When Al substituting for As (next to 3 Pd and 6 Zr) in ZrPdAs (P31m) (1 in 9) is calculated with r²SCAN, the cell parameter a is 6.745 Å, the unit cell dimension c is 3.951 Å, the average distance from the dopant site to its 9 nearest neighbors is 2.725 Å and the per-atom volume change ΔV/V0 is 0.114 %.

We ran r²SCAN on a substitutional Pd impurity at the Au site (next to 2 In, 4 Mg and 3 Y) in Au3InMg2Y3 (Cm, #8) (1 in every 9 substituted) and found that its cell parameter a is 7.639 Å, its lattice parameter b is 13.05 Å, its unit cell dimension c is 4.075 Å, its average distance from the dopant site to its 9 nearest neighbors is 2.858 Å and its per-atom volume change ΔV/V0 is -0.428 %.

When a substitutional Cu impurity at the Zn site (site 1 of 2) in La4Si5Zn3 (P-6m2, #187) (1 in every 9 substituted) is calculated with r²SCAN, the cell parameter a is 4.188 Å, the unit cell dimension c is 17.52 Å, the average distance from the dopant site to its 3 nearest neighbors is 2.376 Å and the per-atom volume change ΔV/V0 is -0.319 %.

We ran r²SCAN on CGeSi3 (Imm2) and found that its cell parameter a is 3.530 Å, its lattice parameter b is 17.75 Å, its unit cell dimension c is 5.079 Å, its mass per unit volume is 3.524 g/cm3, its mean nearest-neighbour (NN) spacing is 2.060 Å and its mean nearest-neighbour (NN) distance of carbon for a coordination number of 4 is 1.977 Å.

When a substitutional Mn impurity at the Cr site in C3Cr2Hf2 (P-1, #2) (1 in every 10 substituted) is calculated with PBEsol, the cell parameter a is 3.076 Å, the lattice parameter b is 5.177 Å, the unit cell dimension c is 5.541 Å, the average distance from the dopant site to its 4 nearest neighbors is 1.948 Å and the per-atom volume change ΔV/V0 is -0.233 %.

When TaTe4I (P-1) is calculated with rev-vdW-DF2, the cell parameter a is 6.706 Å, the lattice parameter b is 7.866 Å, the unit cell dimension c is 8.535 Å, the mass per unit volume is 7.016 g/cm3, the mean nearest-neighbour (NN) spacing is 2.911 Å and the mean nearest-neighbour (NN) distance of iodine for a coordination number of 2 is 3.196 Å.

We ran r²SCAN on V3Ru2Fe2 (R-3m) (remark: doubtful) and found that its cell parameter a is 4.161 Å, its unit cell dimension c is 18.16 Å, its mass per unit volume is 8.541 g/cm3, its mean nearest-neighbour (NN) spacing is 2.536 Å and its min. internuclear distance is 2.519 Å.

When a substitutional Te impurity at the Br site (site 1 of 2) in Br6InKSr2 (R3, #146) (1 in every 18 substituted) is calculated with HSE06, the cell parameter a is 8.128 Å, the unit cell dimension c is 20.95 Å, the average distance from the dopant site to its 4 nearest neighbors is 3.228 Å and the per-atom volume change ΔV/V0 is 0.215 %.

We ran r²SCAN on Sb substituting for Sn in Au2Cu2Sn (P4/mbm) (1 in 6) and found that its cell parameter a is 6.909 Å, its unit cell dimension c is 3.451 Å, its average distance from the dopant site to its 4 nearest neighbors is 2.676 Å and its per-atom volume change ΔV/V0 is 0.347 %.

We ran r²SCAN on AlGaPt2Zr2 (P-6m2, #187) and found that its cell parameter a is 4.459 Å and its unit cell dimension c is 6.016 Å.

When a substitutional Ta impurity at the Pt site in L12 Cu3Pt (1 in every 8 substituted) is calculated with r²SCAN, the cell parameter a is 3.695 Å, the average distance from the dopant site to its 12 nearest neighbors is 2.620 Å and the per-atom volume change ΔV/V0 is 0.664 %.

Experimentally, BaGe3Pt (I4mm) has a = 4.564, c = 10.234 Å (293 K, diffraction). We ran r²SCAN on BaGe3Pt (I4mm, #107) and found that its cell parameter a is 4.597 Å, its unit cell dimension c is 10.25 Å, its mass per unit volume is 8.438 g/cm3, its mean nearest-neighbour (NN) spacing is 2.717 Å and its min. internuclear distance is 2.539 Å.

We ran r²SCAN on Cl2IK (P6_3/mmc, #194) and found that its cell parameter a is 4.971 Å and its unit cell dimension c is 15.56 Å.

We ran HSE06 on Ge substituting for Sn in Sr2SnO4 (P42/ncm) (1 in 4) and found that its cell parameter a is 5.629 Å, its unit cell dimension c is 12.63 Å, its average distance from the dopant site to its 6 nearest neighbors is 1.914 Å and its per-atom volume change ΔV/V0 is -3.588 %.

We ran HSE06 on As3Ga5Se3 (Pmm2, #25) and found that its cell parameter a is 3.962 Å, its lattice parameter b is 11.87 Å, its unit cell dimension c is 5.680 Å, its mass per unit volume is 5.040 g/cm3, its mean nearest-neighbour (NN) spacing is 2.417 Å and its mean nearest-neighbour (NN) distance of arsenic for a coordination number of 4 is 2.454 Å.

We ran r²SCAN on a substitutional I impurity at the Cl site in Br5ClCs2Ta (I4mm, #107) (1 in every 4 substituted) and found that its cell parameter a is 7.682 Å, its unit cell dimension c is 10.83 Å, its mean dopant–nearest-neighbour distance is 2.786 Å and its per-atom volume change ΔV/V0 is 1.733 %.